[PW91] Ga2AlP3(11-20) (P3m1), 5.7 Å slab: ionization potential = 5.54 eV
[PET-OMat-S (machine-learned potential)] Sn2Pt2S4TeSe3, 2D slab: E_f = -0.34 eV/atom
[PBEsol] Heusler Co2MnSi(110) (Fm-3m), 7.9 Å slab: magnetic moment = 1.09 μB/atom
[PW91] B2 ScAg (Pm-3m): average DOS within approximately ±0.2 eV of the Fermi level = 0.843 states/eV per atom, average Fermi velocity = 4.312 10⁵ m/s
[HSE06] Mg3ZnO4(11-20) (R-3m), 7.5 Å slab: calculated minimum direct energy gap = 2.806 eV
[r²SCAN] Al5In3P4As2Sb2 (Cm): hole effective mass (harmonic mean over directions) = 0.242 m_0
[PBEsol] Sc2TiSiO7(010) (Cm), 13.0 Å slab: CBM depth below vacuum = 2.46 eV
[PBE] Hf3ZrO8 (P-42m): calculated widest gap in the density of states around EF = 4.420 eV, calculated occupied-unoccupied gap = 4.420 eV
[PET-OMat-S (machine-learned potential)] hcp Ag (P63/mmc), (11-20) surface, 4.4 Å film: γ_surf = 0.85 J m-2 [experiment: Ag (Fm-3m): mean surface energy = 1.14 J/m² (crystal-vapour)]
[PBE] Pt2Mo-type VNi2(010), 5.3 Å slab: average nearest-neighbor distance ⟨dNN⟩ = 2.491 Å, extent of the slab's atomic coordinates along the surface normal = 3.519 Å, separation of the closest pair of atoms = 2.473 Å
[PBE] GeSiO4(010) (P2_1/c), 10.9 Å slab: calculated minimum direct energy gap = 2.755 eV
[r²SCAN] hafnium silicate (P-42_1m): mean atomic volume = 10.0 Å³/atom [experiment: HfSiO4 (I41/amd): volume = 10.73 Å³/atom (diffraction)]
[LDA] InTe (P63/mmc), sheet, 1 layer: CBM depth below vacuum = 4.23 eV
[PBE] HfZrW3Ti3Si8 (Pmm2): calculated energy gap = 0.00 eV
[PBE] zinc-blende AlP (F-43m), (110) surface, 15.5 Å film: ionization potential = 5.72 eV
[PBEsol] SnGeO4 (Cmmm), neutral vacancy on the Ge sublattice, supercell of 24 atoms: calculated widest gap in the density of states around EF = 1.393 eV, calculated occupied-unoccupied gap = 0.000 eV
[r2SCAN+D3(BJ)] α-magnesium chloride, 2D slab, thickness of 2 layers: cleaving energy = 0.21 J m-2
[TPSS] rock salt tin selenide (Fm-3m): calculated energy gap = 0.00 eV [experiment: SnSe (Pnma): band gap = 0.9 eV (approximate)]
[r2SCAN+D3(BJ)-ATM] Bi2Sb2Se3Te3 (Cm): mean atomic volume = 31.1 Å³/atom
[EAM (force field)] W2Mo5 (R-3m): mean atomic volume = 15.8 Å³/atom
[PBE0+D3(BJ)] HfZrS4 (P2/m), sheet, 1 layer: calculated energy gap = 2.59 eV
[LDA] SrLaSn8 (Amm2): average DOS within approximately ±0.4 eV of the Fermi level = 0.504 states/eV per atom
[PET-OMat-S+D3(BJ) (machine-learned potential)] CdZn3S2Se2 (P3m1): mean atomic volume = 22.4 Å³/atom
[PBEsol] Hf3ZrC2N2 (Pm), neutral vacancy on the Zr sublattice, supercell of 32 atoms: average DOS within approximately ±0.4 eV of the Fermi level = 0.176 states/eV per atom
[BLYP] LiNiOS(11-20) (P3m1), 6.0 Å slab: γ_surf = 0.09 J m-2
[PBEsol] Na2MnCl4 (Pbam), neutral vacancy on the Na sublattice, supercell of 28 atoms: cell spin magnetic moment = 19 Bohr magnetons, highest spin moment of any atom = 4.168 Bohr magnetons
[LDA] Fe3NiB2(110) (Fmm2), 3.6 Å slab: workfunction = 4.57 eV
[LDA] Re2MoO9 (Cmmm): average DOS within approximately ±0.4 eV of the Fermi level = 0.303 states/eV per atom
[PBEsol] Cu3Ag (P4/mmm), Au incorporated on the Cu sublattice (site 1 of 2), 8.33% Au-doped, under -2% (001) epitaxial strain: average DOS within approximately ±0.4 eV of the Fermi level = 0.278 states/eV per atom
[PBE+D3(BJ)] PbSiC2 (P3m1), (11-20) surface, 3.4 Å film (remark: doubtful: it includes the strain energy of another functional's geometry): γ_surf = 1.10 J m-2
[PBEsol] BaPbTi2O6 (I4mm): calculated widest gap in the density of states around EF = 1.934 eV, calculated occupied-unoccupied gap = 1.934 eV
[HSE06] MgCdZn2S4(010) (Cm), 7.8 Å slab: calculated energy gap = 3.64 eV